Formula & Space group & System & Theory & Remark & Result & experiment \\
\hline
C49-TiSi$_2$ & - & (001)-plane biaxial strain: +0.75% & DFT-PBEsol & doubtful: the average over energy may be far from the value at the Fermi level itself, and can even change the other way & density of states within about 0.2 eV of the Fermi energy 0.268 states/eV per atom & - \\
MgNiTi$_2$O$_6$ & R3 & (0001)-plane biaxial strain: -1% & PBEsol+U & - & largest single-site spin moment (m$_{max}$) 1.738 μB & - \\
B19′ NiTi & - & -4.5% biaxial strain parallel to (010), zero out-of-plane strain & MEAM (force field) & doubtful: it relaxed to a cell whose proportions differ from the given one's by over 8% & minimum optical phonon frequency ω$_{min}$ at the Γ point (imaginary modes negative) 207.6 cm^-1 & - \\
Bi$_2$InN$_3$ & P$\bar{3}$m1 & - & DFT-PBE & - & density 10.10 g/cm³; mean NN distance 2.489 Å; lattice parameter a 3.539 Å; length of lattice vector c 17.43 Å; mean bond length between the Bi site and its 6 nearest neighbours 2.554 Å & - \\
TaSnPt2Te8 & P2/m & -0.75% biaxial strain in the (001) plane & r2SCAN+D3(BJ) & - & density of states within about 0.4 eV of the Fermi energy 0.517 states/eV per atom; E$_{strained}$ − E$_{unstrained}$ 0.749 meV atom⁻¹; average in-plane stress (tensile positive) -0.510 GPa & - \\
Zr$_2$CS$_2$ & I4/mmm & - & PET-MAD-S 1.6 (machine-learned potential) & doubtful: it includes the strain energy of another functional's geometry & enthalpy of formation -0.99 eV/atom & - \\
NbTaC$_2$ & P4/mmm & - & PW91 & - & K$_0$ 316 GPa & - \\
TiO2 & P42/nmc & - & GW (G0W0@LDA) & - & calculated VBM–CBM gap 3.91 eV & TiO2 (TiO2(B)): band gap = 3.0 eV (n-type) \\
Zn2SSe & P3m1 & -4.5% biaxial strain in the (0001) plane & MS2 & - & calculated VBM–CBM gap 1.59 eV & - \\
NbCr$_2$Si$_6$ & C222 & (001)-plane biaxial strain: -1% & PET-MAD-S 1.6 (machine-learned potential) & - & E$_{strained}$ − E$_{unstrained}$ 2.931 meV atom⁻¹; average in-plane stress (tensile positive) -3.762 GPa & - \\
HfW$_2$VO$_8$ & P$\bar{4}$m2 & - & DFT-HSE06 & - & largest single-site spin moment (m$_{max}$) 2.068 μB & - \\
LaTaO4 & I-4m2 & - & PBE0@PBE & - & calculated direct gap E$_g$,dir 5.491 eV & - \\
Hf$_2$TaNiSi$_4$ & Pm & - & DFT-PBE & - & mean bond length between the Ta site and its 8 nearest neighbours 2.676 Å & - \\
Hg$_2$SSe & P$\bar{4}$m2 & - & Stillinger-Weber (force field) & without LO-TO splitting & highest phonon wavenumber at q = 0 (without LO–TO splitting) 338 cm^-1 & - \\
Ti$_3$SiC$_4$ & P$\bar{4}$3m & - & PET-OMat-S (machine-learned potential) & without LO-TO splitting & highest phonon wavenumber at q = 0 (without LO–TO splitting) 682 cm^-1 & - \\
B2 NiAl & - & under uniaxial strain of -1% in the [111] direction & DFT-PBEsol & - & lattice parameter a 2.857 Å; density 6.101 g/cm³; mean NN distance 2.454 Å; smallest first-neighbour distance of nickel 2.454 Å; maximum distance from Ni to its first-shell neighbors 2.481 Å; mean transverse strain ε$_{trans}$ 0.204 % & unstrained NiAl (β, cP2, Pm-3m): a = 2.89 Å; unstrained NiAl (Pm-3m): density = 5.86 g/cm³ \\
PtPd$_3$Ge$_2$Si$_2$ & Pm & at p = 4 GPa & DFT-r2SCAN & - & maximum distance from Pt to its first-shell neighbors 2.933 Å; dilatation ΔV/V -2.413 % & - \\
Ga$_2$TeSe & P$\bar{3}$m1 & ε = -3.6% along [0001], all other strain components zero & MACE-MPA-0+D3(BJ) (machine-learned potential) & without LO-TO splitting & highest phonon wavenumber at q = 0 (without LO–TO splitting) 279 cm^-1 & - \\
MnZnTi2O6 & R3 & - & PBEsol+U & - & net magnetization 0.50 Bohr magnetons per atom & - \\
NaBiTi2O6 & C2/m & -1% biaxial strain in the (100) plane & CHGNet 0.3.0 (machine-learned potential) & - & volume 15.8 Å3/atom & - \\
GeP & - & sheet & HSE06@PBE & - & CBM depth below vacuum 3.66 eV & - \\
Ag$_5$CuSn$_2$ & Pmm2 & ε = +1.5% along [100], all other strain components zero & DFT-PBEsol & - & calculated VBM–CBM gap 0.00 eV & - \\
Sn$_3$Ge$_5$ & Pm & - & vdW-DF-cx & - & calculated VBM–CBM gap 0.00 eV & - \\
cubic perovskite PbSnO$_3$ & - & Pmmm prior to relaxation & DFT-HSE06 & - & calculated direct gap E$_g$,dir 3.762 eV & PbSnO3 (Fd-3m): band gap = 2.8 eV (powder, UV-vis diffuse reflectance) \\
Cu$_2$ScAlO$_4$ & P$\bar{3}$m1 & - & DFT-PBE & doubtful & reciprocal of the direction-averaged inverse hole effective mass 2.191 m0; C11 214.4 GPa; C12 74.85 GPa; Poisson's ratio (Hill) 0.335; longitudinal sound velocity v$_l$ (polycrystalline) 6.850 km/s & - \\
ScNbSe$_4$ & P$\bar{6}$m2 & (0001)-plane biaxial strain: +1.2% & PBE+D3(BJ) & - & volume 22.4 Å3/atom & - \\
ZrTaC$_2$ & P4/mmm & - & DFT-r2SCAN & - & Debye temperature from elastic constants 649.9 K & - \\
MgZnSSe & P3m1 & in the unit cell of CdZnSSe & HSE06@PBE & - & calculated direct gap E$_g$,dir 2.581 eV & - \\
In8N5P3 & P3m1 & - & DFT-PBE & - & volume 19.5 Å3/atom & - \\
K$_2$ReI$_6$ & Fm$\bar{3}$m & - & DFT-r2SCAN & not the ground state & K$_0$ 12 GPa & - \\
CrVS4 & P-6m2 & - & DFT-r2SCAN & - & density of states within about 0.2 eV of the Fermi energy 0.142 states/eV per atom; spin polarisation in the vicinity of the Fermi level -41.28 %; largest single-site spin moment (m$_{max}$) 0.943 μB & - \\
211 MAX phase V$_2$AlC & - & ε = +3% along [0001], all other strain components zero & PET-OMat-S (machine-learned potential) & - & E$_{strained}$ − E$_{unstrained}$ 9.774 meV atom⁻¹; uniaxial tensile stress (negative in compression) 8.578 GPa & - \\